{"compound": "Zr2Rh3Si", "space_group": "R-3m", "method": "N12", "energy of formation [eV/atom]": -0.96}
{"compound": "Rb3AuI2", "space_group": "I4/mmm", "method": "MS1", "mean electron mass [m_e]": 0.64}
{"compound": "Pb2OFBr", "space_group": "Cmme", "method": "r²SCAN", "energy of formation [eV/atom]": -1.73}
{"compound": "Sb4Te4SeS", "space_group": "P2/m", "method": "LDA", "volume [Å³/atom]": 28.6}
{"compound": "CrRu2Si", "space_group": "R-3m", "method": "WC", "largest spin moment on one atom [μB]": 2.042}
{"compound": "CsLiGeF6", "space_group": "P312", "system": "(0001)-plane biaxial strain: -3%", "method": "HISS", "remark": "without LO-TO splitting", "top optical phonon [cm-1]": 644}
{"compound": "tungstenite (tungsten disulphide)", "space_group": "P63/mmc", "method": "rVV10", "volume [Å³/atom]": 18.6, "experimental value": "volume 17.68 Å³/atom (diffraction)"}
{"compound": "In2AlSb3", "space_group": "P3m1", "method": "GGA-PBEsol", "lowest optical phonon at the zone centre (negative if imaginary) [cm⁻¹]": 30.08, "mean lattice thermal conductivity at 300 K [W/(m K)]": 10.60, "lattice thermal conductivity across the c axis at 300 K [W/(m K)]": 11.24, "lattice thermal conductivity along the c axis at 300 K [W/(m K)]": 9.302, "mean lattice thermal conductivity at 300 K with a single isotope of each element [W/(m K)]": 10.67}